DFT results

[DFT-PBEsol] monoclinic ScGaInN₃ (Pm, monoclinic), 1/1 superlattice: cell volume per atom = 14 A^3/atom
[GFN1-xTB (tight binding)] rhombohedral gallium monophosphide (R-3m, rhombohedral): cell volume per atom = 24 A^3/atom [lab value: GaP (F-43m): volume = 20.24 Å³/atom (diffraction)]
[CHGNet 0.3.0 (machine-learned potential)] cubic SrSnO3 (Pm-3m): cell volume per atom = 14 A^3/atom [lab value: SrSnO3 (Pnma): volume = 13.13 Å³/atom (diffraction)]
[PET-OMat-S (machine-learned potential)] Al2Ga2P2AsSb (C2), 1 + 1 superlattice: cell volume per atom = 24 A^3/atom
[rev-vdW-DF2] hexagonal ordered W₀.₅Mo₀.₅S₂ (P-6m2, hexagonal): cell volume per atom = 18 A^3/atom
[vdW-DF-cx] monoclinic Hf₄CN₃ (C2/m, monoclinic): cell volume per atom = 12 A^3/atom
[DFT (LDA)] cubic aluminum monophosphide: cell volume per atom = 20 A^3/atom
[DFT-PBEsol] TiTaMo (Imma): cell volume per atom = 16 A^3/atom
[MEAM (force field)] monoclinic MnFeCoNi₂ (Pc, monoclinic), 2/2 superlattice: cell volume per atom = 11 A^3/atom
[DFT-r2SCAN] orthorhombic Sn₂GeSiO₈ (Cmmm, orthorhombic): cell volume per atom = 10 A^3/atom
[EAM (force field)] fcc palladium: cell volume per atom = 15 A^3/atom [lab value: volume = 14.75 Å³/atom (diffraction)]
[DFT-PBEsol] rhombohedral Li₂TaNbO₆ (R3, rhombohedral), 2/2 superlattice: cell volume per atom = 10 A^3/atom
[PET-OMat-S (machine-learned potential)] monoclinic ordered In₀.₅Ga₀.₅N (Cm, monoclinic): cell volume per atom = 14 A^3/atom
[MACE-MPA-0 (machine-learned potential)] tetragonal Ti₂AgLi (P4mm, tetragonal): cell volume per atom = 17 A^3/atom
[DFT-PBEsol] monoclinic Hf₂Zr₂CN₃ (C2/m, monoclinic), 2/2 superlattice: cell volume per atom = 12 A^3/atom
[DFT (LDA)] tetragonal PbGeSn₂S₂Se₂ (P4/mmm, tetragonal), 2/2 superlattice: cell volume per atom = 24 A^3/atom